DFT results

Mg2La2Sb2P in I4/mmm by MACE-MPA-0 (machine-learned potential) (remark: without LO-TO splitting) -> top optical phonon 519 cm⁻¹
MgCd2Te3 in Cc by HSE06 -> lattice constant a 7.993 Å, lattice constant b 13.85 Å, lattice constant c 7.999 Å, density 5.031 g/cm³, mean distance to the nearest neighbour 2.810 Å, β of the conventional cell 109.5 °
Gd2Pt5Si2 in P4/mmm by HSE06 -> elastic constant C13 142.7 GPa, elastic constant C33 255.1 GPa, elastic constant C44 90.79 GPa, largest spin moment on one atom 7.101 μB, Poisson's ratio (Hill average) 0.340, longitudinal speed of sound in a polycrystal 4.071 km/s
RbLiCuAs in P2_1/m, (001) plane strained biaxially by +3% by r²SCAN -> hole mass (harmonic mean over directions) 0.817 m_e, energy relative to the unstrained cell 6.457 meV/atom, mean in-plane stress, positive in tension 1.371 GPa
lithium niobite in P6_3/mmc by TASK -> calculated smallest direct gap 2.000 eV
Pt2SiSn in Fdd2 by HSE06 -> volume 18 Å³ per atom
Ga5P4Sb in R3m by HSE06 -> calculated smallest direct gap 0.632 eV
Nb6WSi in Pm-3 by SevenNet-0 (machine-learned potential) -> lowest optical phonon at the zone centre (negative if imaginary) 99.82 cm⁻¹
Hf5C4O in R-3m, [11-20] axis strained uniaxially by -2% by HSE12 -> calculated band gap 0.0 eV
Mg2Zn2CdSe4Te in Cm, Cm chemical order, 47% hetero-pairs by HSE06 -> calculated band gap 1.6 eV
Sn3CuNi2 in R-3c by SevenNet-l3i5 (machine-learned potential) -> volume 18 Å³ per atom
TiNi2Ga in P4/mmm by PET-OMat-S (machine-learned potential) -> volume 13 Å³ per atom [experiment: TiNi2Ga (Fm-3m): volume 12.71 Å³/atom (diffraction)]
Ti2TaV3C4 in P-3m1 by AM05 (remark: doubtful: it includes the strain energy of another functional's geometry) -> energy of formation -0.5 eV per atom
wurtzite aluminium arsenide in P6_3mc, +2% axial strain along [0001] at fixed cross-section by PBE0@PBE -> calculated smallest direct gap 3.142 eV [experiment: unstrained AlAs (F-43m): smallest direct gap 3.1 eV]
SiH8 in I-4m2 by G0W0+BSE -> binding energy of the lowest direct exciton 2.791 eV, energy of the lowest bright exciton 8.798 eV, refractive index at 589 nm with excitons 1.465
Au4CoSn2S7 in C2 by optB86b-vdW (remark: not the ground state; doubtful: it includes the strain energy of another functional's geometry) -> energy of formation -0.2 eV per atom
CuSnCl3 in Pm by PBEsol -> bulk modulus 14 GPa
Cu2CdSnSeS3 in P1, with the lattice vectors of Cu2CdGeSeS3 by r²SCAN -> mean distance to the nearest neighbour 2.312 Å, mean distance from the Sn site to its 4 nearest neighbours 2.446 Å
Ba4AsTe2Br in I4/mmm by r²SCAN -> energy of formation -2.0 eV per atom
Rb3Cs3Cd6AsP5 in P31m by MS0 (remark: doubtful: it includes the strain energy of another functional's geometry) -> energy of formation -0.4 eV per atom
BaZrAs2 in P6_3/mmc by LDA -> density of states within about 0.2 eV of the Fermi level 0.212 states/eV per atom
Ga2Al3PAs4 in Imm2, on the lattice of In2Al3PAs4 by GW (G0W0@r2SCAN) -> calculated smallest direct gap 1.803 eV
Li2TlAsS4 in I-42m, +1.5% biaxial strain in the (100) plane by SCAN -> mean electron mass 0.84 electron masses
Sr2MnGe2OS6 in P-42_1m, magnetic ordering: ferromagnetic by r²SCAN -> volume 24 Å³ per atom [experiment: Sr2MnGe2OS6 (P-421m): volume 23.42 Å³/atom (293 K, diffraction)]
Rb2NbCl6 in Fm-3m by PBEsol -> volume 27 Å³ per atom
C6H16Cu2N2O12 in P-1, at 1 GPa by DD-RSH-CAM -> calculated smallest direct gap 1.425 eV
Y2ScGaN4 in Pmm2 by HSEsol -> calculated smallest direct gap 1.532 eV
Mn2NiMg3 in P4/mmm by MACE-MPA-0 (machine-learned potential) -> shear modulus (Hill average) 33.65 GPa, Young's modulus (Hill average) 84.58 GPa, elastic constant C11 96.53 GPa, elastic constant C12 32.41 GPa, elastic constant C13 51.26 GPa, elastic constant C33 63.19 GPa
Pt6GaGe in I-42m, +1.6% biaxial strain in the (001) plane by PBEsol+SOC -> density of states within about 0.2 eV of the Fermi level 0.548 states/eV per atom
K4TiVF10 in C2/m by PBEsol -> volume 17 Å³ per atom
SnV2S6 in C2/m, spins ferromagnetic by OFR2 (remark: doubtful: the average over energy may be far from the value at the Fermi level itself, and can even change the other way) -> density of states within about 0.4 eV of the Fermi level 0.441 states/eV per atom
WTiSeS3, sheet by PBEsol -> density of states within about 0.2 eV of the Fermi level 0.605 states/eV per atom